Simulation summary

Mg2CdPCl3 (P4/mmm) was studied in GGA-PBE, where its mass per unit volume equals 3.228 g cm⁻³, its average distance from each atom to its closest neighbor equals 2.619 angstrom, its length of lattice vector a equals 5.429 angstrom, its unit-cell parameter c equals 5.207 angstrom and its avg. NN distance at the P site (6 neighbors) equals 2.678 angstrom.
orthorhombic AlGa₇Zn₄ (Amm2, orthorhombic) was studied in GGA-PBEsol, where its mass per unit volume equals 6.024 g cm⁻³, its average distance from each atom to its closest neighbor equals 2.584 angstrom, its length of lattice vector a equals 4.220 angstrom, its b equals 8.337 angstrom, its unit-cell parameter c equals 12.17 angstrom and its avg. NN distance at the Zn site (8 neighbors) equals 2.591 angstrom.
tetragonal Co₂PtMn (P4mm, tetragonal) was studied in GGA-PBE, where its mass per unit volume equals 12.02 g cm⁻³, its average distance from each atom to its closest neighbor equals 2.524 angstrom, its length of lattice vector a equals 2.765 angstrom, its unit-cell parameter c equals 13.30 angstrom and its avg. NN distance at the Pt site (8 neighbors) equals 2.680 angstrom.
Within r²SCAN, cubic perovskite barium zirconate (+0.75% axial strain in the [001] direction) is found to have a mass per unit volume of 6.144 g cm⁻³, an average distance from each atom to its closest neighbor of 2.278 angstrom, a shortest bond length from Zr to its first coordination sphere of 2.100 angstrom, a maximum distance from Zr to its first-shell neighbors of 2.119 angstrom and a mean transverse strain ε_trans of -0.155 %. In experiments on unstrained BaZrO3 (Pm-3m), the density is 6.26 g/cm³ (pycnometry).
Within GGA-PBEsol, trigonal Pb₂CaPSb (P3m1, trigonal) is found to have a mass per unit volume of 6.781 g cm⁻³, an average distance from each atom to its closest neighbor of 2.891 angstrom, a length of lattice vector a of 4.223 angstrom, a unit-cell parameter c of 9.629 angstrom and an average distance from the Pb site to the atoms in its nearest-neighbour shell of 3.013 angstrom.
Within GGA-PBEsol, hexagonal lutetium monoselenide (LuSe) (P6₃mc, hexagonal) is found to have a mass per unit volume of 7.517 g cm⁻³, an average distance from each atom to its closest neighbor of 2.678 angstrom, a length of lattice vector a of 3.966 angstrom, a unit-cell parameter c of 8.234 angstrom and a minimum distance from Lu to any other atom of 2.678 angstrom.
Within GGA-PBEsol, tetragonal ThAsSe (P4/nmm, tetragonal) is found to have a mass per unit volume of 9.139 g cm⁻³, an average distance from each atom to its closest neighbor of 2.960 angstrom, a length of lattice vector a of 4.076 angstrom, a unit-cell parameter c of 8.443 angstrom and an avg. NN distance at the As site (8 neighbors) of 2.966 angstrom. In the lab, ThAsSe (P4/nmm) shows a = 4.084, c = 8.578 Å (295 K, X-ray diffraction).
Within GGA-PBE, cubic PbCd₃Se₄ (Pm3̄m, cubic) is found to have a mass per unit volume of 7.066 g cm⁻³, an average distance from each atom to its closest neighbor of 2.935 angstrom, a length of lattice vector a of 5.869 angstrom and an avg. NN distance at the Pb site (6 neighbors) of 2.935 angstrom.